Calculated properties

Fe5Ga (space group C2/m), [010] axis strained uniaxially by +0.8%
functional: GGA-PBEsol
average volume per atom: 11.4 A^3/atom

Rb2SBr4 (space group I4/mmm)
functional: GGA-PBEsol
average volume per atom: 36.5 A^3/atom

Zn2SeTe (space group P3m1)
functional: PET-OMAD-S (machine-learned potential)
average volume per atom: 25.2 A^3/atom

2H-YCuO2
functional: HSE06
average volume per atom: 15.3 A^3/atom

Sc3Pb (space group P6_3/mmc)
functional: r²SCAN
average volume per atom: 23.5 A^3/atom

zinc-blende BAs
functional: MS-PBEl
average volume per atom: 13.9 A^3/atom
experimental value: volume 13.63 Å³/atom (diffraction)

AgAu2TeSe3Br (space group Cm)
functional: GGA-PBEsol
average volume per atom: 26.1 A^3/atom

TePI (space group P3m1)
functional: LDA
average volume per atom: 28.4 A^3/atom